Simulation summary

Crystal, Space group, Case, Theory, Computed band gap [eV], experiment
tetragonal ordered Zn2Ge0.5Si0.5O4, I-4, -, PBE, 2.4, -
B2 W0.5Mo0.5, -, -, SCAN, 0.0, -
matlockite PbFCl, -, "-2.25% biaxial strain in (001), no Poisson relaxation", r2SCAN, 3.9, "unstrained PbFCl (P4/nmm): band gap = 5.2 eV (single crystal, reflection spectroscopy)"
rhombohedral germanium monotelluride, -, -, PBEsol0, 1.4, optical gap = 0.5 eV
trigonal ordered Sc0.5Ga0.5N, P3m1, shear strain of +5.4% between the [11-20] and [0001] directions, PBEsol, 2.3, -
trigonal SnSi4C3Ge2, P3m1, -, rSCAN, 0.0, -
trigonal ordered InTe0.25Se0.5S0.25, P3m1, -, PBE+D3, 0.1, -
Mo2S3Se, P3m1, "+3.6% uniaxial strain along [11-20], other dimensions held", PBE0@PBE, 1.7, "Mo2S3Se (alloy, P63/mmc): optical gap = 1.79 eV (1 layer, photoluminescence)"
trigonal ordered AlP0.5Sb0.5, P3m1, in the unit cell of Ga2PSb, revTPSS, 0.5, -
monoclinic Hf2TiVO8, Cm, +3.6% (001) biaxial strain, PBEsol, 0.5, -
corundum-type titanium sesquioxide, -, "+1% biaxial strain in (10-10), no Poisson relaxation", GFN1-xTB (tight binding), 0.0, "unstrained Ti2O3 (corundum, R-3c): band gap = 0.1 eV (earlier experiment)"
monoclinic ordered Hf0.25Zr0.75S0.5Se1.5, Pm, -, HSE06@PBE, 1.0, -